Computed values

SnC (P63mc), V substituting for Sn (site 2 of 2), under +0.8% of biaxial strain in the (0001) plane, 25% V by DFT (PBE) → total magnetic moment per cell 1 μB, maximum atom-resolved spin moment 0.896 μB
CoRuCu2Al8 (I4/mmm) by DFT (PBE) (remark: doubtful: it includes the strain energy of another functional's geometry) → energy relative to the composition-weighted average of RuCuAl4 and CoCuAl4 in their P4/mmm forms 6.856 meV atom⁻¹
Zr3TiO8 (Fmm2), F substituting for O (3-fold site), 1 in 16 by r2SCAN meta-GGA → total magnetic moment per cell 1 μB, maximum atom-resolved spin moment 0.453 μB
YNbO4 (P21) by DFT (PBE) → calculated Eg^dir 2.935 eV [observed: YNbO4 (C2/c): band gap 4.1 eV (powder, absorption edge and luminescence excitation)]
indium monosulfide, phosphorus replacing sulfur (P_{S}) in a sheet, 25% P doping by DFT (PBEsol) → thickness excluding van der Waals radii 5.016 Å, mean dopant-site bond length (CN = 3) 2.469 Å, change in the in-plane area per atom 5.987 %
ordered Si0.125Ge0.875 (#215) by B3LYP → calculated bandgap energy 0.9 eV
BeCdSe3Zn (#156), (11-20) slab, film 5.9 angstroms in thickness by DFT (PBEsol) → γ_surf 0.3 J m⁻²
orthorhombic copper germanium selenide (#44), (100) slab, film 8.1 angstroms in thickness by PBE+D3(BJ) (remark: doubtful: it includes the strain energy of another functional's geometry) → γ_surf 0.5 J m⁻²